- bismuth telluride (Bi2Te3), point defect Zn_Bi in a sheet, Zn doping level: 25%: r2SCAN meta-GGA thickness between the outermost atoms 7.674 Å, ⟨d⟩ from the doped site to its 6 NNs 3.307 Å, areal strain based on area per atom -4.421 %
- PbGe (F-43m), (110) surface, 6.8 Å film: DFT (PBE) density of states within about 0.2 eV of the Fermi energy 0.427 states/eV per atom
- anatase titanium dioxide, (110) facet, 5.3 Å thick film: DFT (PBEsol) electron affinity χ 4.4 eV [expt.: TiO2 (anatase, I41/amd): electron affinity 4.1 eV (conduction band minimum relative to vacuum)]
- cubic CsHg2 (Fd-3m), point defect K_Cs, 1/8 substitution: PET-OMAD-S (machine-learned potential) energy of substitution -0.1 eV
- triclinic MnSb2F12 (P-1), 2D slab, 2 ML: DFT-LDA IP 8.5 eV
- orthorhombic germanium monosulfide, 2D slab, 1 ML: rev-vdW-DF2 electron affinity χ 3.5 eV [expt.: GeS (Pnma): electron affinity 4.11 eV (photoemission ionisation energy minus band gap)]
- tetragonal VNbC2 (P4/mmm), (110) facet, 6.5 Å thick film: DFT (PBE) density of states within about 0.2 eV of the Fermi energy 0.645 states/eV per atom
- monoclinic Cd6Te4SSe (Cm): DFT (PBEsol) density ρ 5.702 g/cc, mean NN distance 2.677 Å, lattice parameter a 16.55 Å, b lattice parameter 4.468 Å, c lattice constant 10.60 Å, conventional-cell β 105.6 °